rhombohedral Al4C3 (R-3m)
functional: r²SCAN
calculated bandgap: 1.7 eV
observed: band gap 2.3 eV (single crystal, optical absorption)

CoFeO(PO4) (Pnma)
functional: Boltzmann equation in r²SCAN+U
proportion of κ_lat due to intermode phonon tunnelling at 300 K (Boltzmann transport, r²SCAN+U): 13.93 %
mean phonon Γ/ω at 300 K (r2SCAN+U BTE): 2.42 %